DFT results

[GGA-PBEsol] YRhIn in P-62m, (10-10) surface, 12.8 Å film: density of states within about 0.2 eV of the Fermi level = 0.707 states/eV per atom
[HSE06] Mg2BiO4 in I41/amd, neutral Bi-on-Mg antisite, 28-atom cell: density of states within about 0.4 eV of the Fermi level = 0.182 states/eV per atom
[HSEsol] ordered Ge2.5Si1.5C3 in Cm, no. 8: density of states within about 0.4 eV of the Fermi level = 0.092 states/eV per atom
[HSE06] Ta5C2N3 in Cm, no. 8: density of states within about 0.4 eV of the Fermi level = 0.387 states/eV per atom
[r²SCAN] copper germanium sulfide (Cu2GeS3) in Fdd2, no. 43, (010) face, 16.7 Å slab: mean distance to the nearest neighbour = 2.236 Å, distance between the film's outermost nuclei = 15.44 Å, shortest distance between two atoms = 2.174 Å
[HSE06] zinc metavanadate (ZnV2O6) in C2, no. 5, tellurium atom occupying a vanadium lattice site, 1 in every 8 substituted: calculated widest gap near the Fermi level = 2.267 eV, calculated gap between filled and empty levels = 1.007 eV, net spin moment of the cell = 1 μB, largest spin moment on one atom = 0.192 μB [measured: undoped ZnV2O6 (C2/m): band gap = 2.09 eV (powder, diffuse reflectance)]
[r2SCAN+rVV10] In4PtMg in I4/mcm, no. 140, cobalt atom occupying a platinum lattice site, 1 in every 4 substituted (remark: doubtful): substitution energy = 2.29 eV
[vdW-DF-cx] Ga8InAg6 in R-3, no. 148, neutral gallium monovacancy (9-fold site), 30-atom cell, chemical potentials of the pure elements (remark: doubtful: it includes the strain energy of another functional's geometry): defect formation energy = 0.49 eV